| Compound | Space group | Functional | Calculated bandgap energy Eg at room temperature [eV] | experimental value |
|---|---|---|---|---|
| cubic BaF2 | Fm-3m | HSE06's gap, shifted by Allen-Heine-Cardona theory (PBEsol) and a learned potential's expansion (of a structure that only it relaxed) | 7.69 | band gap 10.5 eV |